{"compound": "trigonal SiTe2", "space_group": "P-3m1", "system": "ultrathin sheet, 3 layers", "method": "PBE+D3(BJ)", "electron work function [eV]": 4.7}
{"compound": "monoclinic TiTaGe2Si2(100)", "space_group": "C2", "system": "6.4 Å film", "method": "r2SCAN", "electron work function [eV]": 4.3}
{"compound": "NbSn2", "space_group": "Fddd", "system": "(010) surface, 7.4 Å film", "method": "r2SCAN", "electron work function [eV]": 4.1}
{"compound": "rhombohedral LuY(10-10)", "space_group": "R-3m", "system": "7.0 Å film", "method": "PBEsol", "electron work function [eV]": 3.2}
{"compound": "hexagonal RuNiSi(10-10)", "space_group": "P-62m", "system": "11.5 Å film", "method": "PBEsol", "electron work function [eV]": 5.0}
{"compound": "rhombohedral Mo3Ru3Co(11-20)", "space_group": "R3m", "system": "6.7 Å film", "method": "LDA", "remark": "doubtful", "electron work function [eV]": 4.1}
{"compound": "orthorhombic InSe(010)", "space_group": "Pnnm", "system": "11.1 Å film", "method": "r2SCAN", "electron work function [eV]": 4.4, "experiment": "InSe (R3m): work function 4.5 eV ((001) face, XPS secondary-electron cutoff)"}
{"compound": "tetragonal KFe2As2(101)", "space_group": "I4/mmm", "system": "7.2 Å film", "method": "r2SCAN", "remark": "doubtful", "electron work function [eV]": 3.9}